First-principles data

According to WC, TaNiSi [F-43m] (on the lattice of HfNiSi) has a net magnetization of 0.00 Bohr magnetons per atom. According to DFT (PBEsol), zircon-type LuPO4 [I41/amd] (at 3 GPa) has a C33 of 398.3 GPa, a C44 of 84.42 GPa, an isotropic Poisson ratio (VRH) of 0.313, a speed of sound (longitudinal, polycrystalline) of 6.412 km/s, an aggregate shear-wave velocity VS of 3.342 km/s and a Debye temperature ΘD from the average sound velocity of 497.1 K. In experiments on LuPO4 (I41/amd) at ambient pressure, the C33 is 382 GPa (Brillouin scattering), the C44 is 84.6 GPa (Brillouin scattering), the Poisson's ratio is 0.31 (Hill average of elastic constants measured by Brillouin scattering), the longitudinal speed of sound is 6.4 km/s (as a Hill average, from the elastic constants), the transverse speed of sound is 3.351 km/s (single crystal, Hill average of earlier measured single-crystal elastic constants) and the Debye temperature is 495 K (as a Hill average, from the elastic constants).